Calculated properties

Calculations on rhombohedral copper chromium disulfide (CuCrS2) in R3m, no. 160 (-1% equibiaxial strain in (0001)) with MACE-MPA-0 (machine-learned potential) yield a volume of 16.4 Å^3/atom. When unstrained CuCrS2 (R3m) is measured, the volume is 16.20 Å³/atom (4 K, diffraction).
With PBEsol, we obtain for rocksalt indium antimonide in Fm-3m, no. 225 a volume of 27.5 Å^3/atom. In the lab, InSb (F-43m) shows a volume of 34.12 Å³/atom (diffraction).